Computed values

| crystal | space group | case | observed | functional | remark | result |
|---|---|---|---|---|---|---|
| YZnSn2 | P4/nmm | +1% biaxial strain in the (001) plane, other dimensions held | - | r²SCAN+SOC | - | electronic density of states near the Fermi level (within about 0.2 eV) 0.373 states/eV per atom; energy difference ΔE with respect to the unstrained lattice 2.344 meV/atom; average in-plane stress (σ_xx + σ_yy)/2 (tensile > 0) 1.572 GPa |
| Pt6Te3Se | R3 | - | - | r2SCAN | doubtful | electronic density of states near the Fermi level (within about 0.2 eV) 0.299 states/eV per atom |
| Ta2Ni2Ga | #65 | - | - | r2SCAN | - | electronic density of states near the Fermi level (within about 0.2 eV) 0.598 states/eV per atom; direction-averaged Drude plasma frequency 4.711 eV; directionally averaged resistivity–mean free path product 10.57 10⁻¹⁶ Ω m² |
| Ti2MnFeRu4 | #139 | - | - | PBEsol | - | electronic density of states near the Fermi level (within about 0.2 eV) 0.719 states/eV per atom; spin polarization near the Fermi level 19.29 %; shear modulus (VRH average) 115.7 GPa; Hill-averaged Young's modulus 298.3 GPa; elastic constant C11 362.2 GPa; elastic constant C12 167.3 GPa |
| Nb2WVC4 | P3m1 | - | - | HSE06 | - | electronic density of states near the Fermi level (within about 0.2 eV) 0.539 states/eV per atom |
| RePd2 | #63 | lattice parameters set to ReNi2 values | - | PBEsol | - | electronic density of states near the Fermi level (within about 0.2 eV) 0.561 states/eV per atom |
| V2Ru3 | #139 | - | - | LDA | - | electronic density of states near the Fermi level (within about 0.2 eV) 0.893 states/eV per atom |
| HfAuLi2 | F-43m | on the lattice of HfAuZn2 | - | LDA | - | electronic density of states near the Fermi level (within about 0.2 eV) 1.151 states/eV per atom; average v_F 1.504 10⁵ m/s |
| Cu2MoBr6 | R-3 | - | - | HLE17 | - | electronic density of states near the Fermi level (within about 0.2 eV) 0.708 states/eV per atom; spin polarization near the Fermi level 95.91 %; maximum local spin moment 2.429 Bohr magnetons |
| Fe2Pd3Cu | #123 | lattice parameters set to Fe2Pd3Au values | - | r²SCAN+SOC | - | electronic density of states near the Fermi level (within about 0.2 eV) 0.681 states/eV per atom; maximum local spin moment 3.319 Bohr magnetons; maximum absolute m_orb over all atomic sites 0.064 Bohr magnetons |
| Ca2YCu3 | P4/mmm | on the lattice of Ca2YZn3 | - | optB88-vdW | - | electronic density of states near the Fermi level (within about 0.2 eV) 0.796 states/eV per atom |
| 1T-NbSe2 | P-3m1 | +0.75% uniaxial strain along [1-100] | - | GFN1-xTB (tight binding) | - | electronic density of states near the Fermi level (within about 0.2 eV) 1.221 states/eV per atom; average v_F 2.017 10⁵ m/s |
| Li2AuAs | #194 | - | - | r2SCAN | - | electronic density of states near the Fermi level (within about 0.2 eV) 0.064 states/eV per atom |
| BaPb2MgO | #123 | - | - | HSE06 | - | electronic density of states near the Fermi level (within about 0.2 eV) 0.356 states/eV per atom; shear modulus (VRH average) 23.46 GPa; Hill-averaged Young's modulus 59.93 GPa; elastic constant C11 82.47 GPa; elastic constant C12 25.85 GPa; elastic constant C13 16.43 GPa |
| hexagonal Mn3Sn | - | - | ordered moment = 3 μB (hexagonal, AB-stacked breathing kagome, for Mn, neutron diffraction) | r2SCAN | - | electronic density of states near the Fermi level (within about 0.2 eV) 0.793 states/eV per atom; spin polarization near the Fermi level -53.71 %; maximum local spin moment 3.830 Bohr magnetons |
| LaHf3 | #65 | - | - | PBEsol | - | electronic density of states near the Fermi level (within about 0.2 eV) 1.295 states/eV per atom; average v_F 3.663 10⁵ m/s; direction-averaged Drude plasma frequency 5.077 eV; directionally averaged resistivity–mean free path product 8.358 10⁻¹⁶ Ω m² |
| In4BN2Sb3 | #160 | - | - | HSE06 | doubtful | electronic density of states near the Fermi level (within about 0.2 eV) 0.268 states/eV per atom |
| L12 Ni3Ge | - | - | - | r2SCAN | doubtful | electronic density of states near the Fermi level (within about 0.2 eV) 0.582 states/eV per atom; average v_F 1.517 10⁵ m/s |
| ε-Cu3Sn | Pmmn | - | - | r²SCAN+SOC | - | electronic density of states near the Fermi level (within about 0.2 eV) 0.259 states/eV per atom |
| CaPdAuAg | #119 | - | - | rev-vdW-DF2 | - | electronic density of states near the Fermi level (within about 0.2 eV) 0.266 states/eV per atom; average v_F 8.673 10⁵ m/s |
| SiGe4C | #156 | +0.75% strain applied along the [1-100] axis | - | r2SCAN | - | electronic density of states near the Fermi level (within about 0.2 eV) 0.072 states/eV per atom; energy difference ΔE with respect to the unstrained lattice 0.444 meV/atom; stress along the uniaxial loading direction (positive for tension) 1.024 GPa |
| ScZr2Al | #139 | - | - | optB88-vdW | - | electronic density of states near the Fermi level (within about 0.2 eV) 1.037 states/eV per atom; average v_F 3.360 10⁵ m/s |
| GaSnSb | #164 | +1.5% strain applied along the [1-100] axis | - | LDA | - | electronic density of states near the Fermi level (within about 0.2 eV) 0.028 states/eV per atom; energy difference ΔE with respect to the unstrained lattice 1.507 meV/atom; stress along the uniaxial loading direction (positive for tension) 1.072 GPa |
| Y2GaTe | #166 | - | - | HISS | - | electronic density of states near the Fermi level (within about 0.2 eV) 0.322 states/eV per atom; average v_F 6.569 10⁵ m/s |